Computed values

Q: What does LDA give for the (1 1 0) surface of tetragonal Nb-Mo compound NbMo [I41/amd, tetragonal] (4.5 Å film)?
A: The work function Φ is 4.59 eV.

Q: What does PBEsol give for the (1 0 0) surface of monoclinic molybdenum arsenide (MoAs2) [C2/m, monoclinic] (15.8 Å film)?
A: The work function Φ is 4.53 eV.

Q: What does PBEsol give for the (010) surface of Ti3CN2 [C2/c] (9.0 Å film)?
A: The work function Φ is 3.73 eV.

Task: estimate the PBEsol result for the (0 1 0) surface of orthorhombic magnesium cadmium zinc oxide (MgCdZn2O4) [Amm2, orthorhombic] (3.9 Å film).
Answer: work function Φ 5.67 eV

Task: estimate the PBEsol result for the (11-20) surface of hexagonal tantalum niobium carbide (TaNbC2) [P-6m2, hexagonal] (6.1 Å film).
Answer: work function Φ 3.84 eV

Task: estimate the PBEsol result for an isolated sheet of zirconium titanium selenide (ZrTiSe4).
Answer: work function Φ 5.34 eV

Task: estimate the PBE result for the (110) surface of Ti [Fm-3m] (22.9 Å film).
Answer: work function Φ 2.64 eV
In the lab, Ti (P63/mmc) shows a work function of 4.2 eV (photoelectric emission).

Task: estimate the rev-vdW-DF2 result for an isolated sheet of graphite (C) [P63/mmc, hexagonal] (5 layers).
Answer: work function Φ 4.49 eV
When C (graphene, P63/mmc) is measured, the work function is 4.5 eV (monolayer, UPS).

Q: What does LDA give for the (1 0 0) surface of monoclinic Mn-Fe compound MnFe5 [P2/m, monoclinic] (9.6 Å film) (remark: doubtful)?
A: The work function Φ is 4.43 eV.

Task: estimate the RPBE result for the (1 0 1) surface of tetragonal Ir-Cu compound Ir2Cu [I4/mcm, tetragonal] (5.3 Å film).
Answer: work function Φ 4.89 eV

Task: estimate the r²SCAN result for the (0001) surface of rhombohedral W-Re compound W3Re [R-3m, rhombohedral] (3.6 Å film).
Answer: work function Φ 4.45 eV

Task: estimate the r²SCAN result for the (1 0 0) surface of monoclinic zirconium titanium carbide (Zr4TiC5) [C2/m, monoclinic] (9.5 Å film).
Answer: work function Φ 3.47 eV

Task: estimate the r2SCAN+D4 result for the (1 1 1) surface of fluorite-type LaH2 (9.7 Å film).
Answer: work function Φ 2.53 eV

Q: What does PBE give for the (001) surface of TiSe [Pnma] (12.3 Å film)?
A: The work function Φ is 3.96 eV.

Q: What does PBE give for the (1 1 0) surface of tetragonal Fe-Co-Pt-Ni compound FeCoPtNi [P4mm, tetragonal] (7.3 Å film)?
A: The work function Φ is 4.65 eV.

Q: What does optB88-vdW give for the (0 1 0) surface of orthorhombic titanium platinum silicide (TiPtSi) [Pnma, orthorhombic] (9.4 Å film)?
A: The work function Φ is 4.57 eV.

Task: estimate the PBE result for the (0 0 1) surface of orthorhombic Co-Fe compound CoFe [Imma, orthorhombic] (4.0 Å film).
Answer: work function Φ 4.75 eV

Task: estimate the PBE+D3(BJ) result for an isolated sheet of hexagonal VPBr [P63mc, hexagonal] (1 layer) (remark: doubtful).
Answer: work function Φ 4.13 eV

Task: estimate the LDA result for an isolated sheet of monoclinic GeSb2SeTe3 [Cm, monoclinic] (2 layers) (remark: doubtful).
Answer: work function Φ 4.56 eV

Q: What does PBE give for the (1 1 0) surface of orthorhombic titanium niobium silicide (TiNbSi4) [F222, orthorhombic] (4.1 Å film)?
A: The work function Φ is 4.19 eV.

Q: What does r2SCAN+rVV10 give for the (1 1 0) surface of face-centered cubic Co (5.0 Å film)?
A: The work function Φ is 4.58 eV.
Experimentally, Co (fcc, Fm-3m) has a work function of 5 eV.

Q: What does PBEsol give for the (110) surface of Au2CuSn [P4mm] (7.5 Å film)?
A: The work function Φ is 4.67 eV.

Task: estimate the PBE+D3 result for a (10-10) thin film of Au-Cu-Sn compound AuCuSn2 (about 8 Å thick, with Ag for the outermost Sn).
Answer: work function Φ 4.35 eV

Q: What does PBE give for the (0 1 0) surface of orthorhombic platinum nickel germanide (PtNiGe2) [Pmc21, orthorhombic] (12.1 Å film)?
A: The work function Φ is 4.70 eV.

Q: What does optB86b-vdW give for the (11-20) surface of MoP [P-6m2] (9.7 Å film)?
A: The work function Φ is 4.79 eV.

Q: What does PBE give for the (010) surface of Ba2Si3Ge [Imm2] (7.1 Å film)?
A: The work function Φ is 3.20 eV.

Q: What does PBEsol give for the (10-10) surface of TiN [P63/mmc] (7.6 Å film)?
A: The work function Φ is 3.28 eV.
In experiments on TiN (Fm-3m), the work function is 4.7 eV.

Q: What does LDA give for a sheet of RhAsI [P3m1] (3 layers) (remark: doubtful)?
A: The work function Φ is 4.69 eV.

Q: What does PBEsol give for In substituting for Pt in a sheet of PtSe2 (14.3% In)?
A: The work function Φ is 5.73 eV.

Q: What does PBEsol give for the (1 0 1) surface of CuAl2-type FeGe2 (3.7 Å film) (remark: not the ground state)?
A: The work function Φ is 4.54 eV.

Q: What does LDA give for the (0 0 1) surface of orthorhombic MnP (8.8 Å film)?
A: The work function Φ is 5.03 eV.

Q: What does r²SCAN give for the (0 0 1) surface of monoclinic tin germanide (Sn4Ge3) [C2/m, monoclinic] (6.2 Å film)?
A: The work function Φ is 4.17 eV.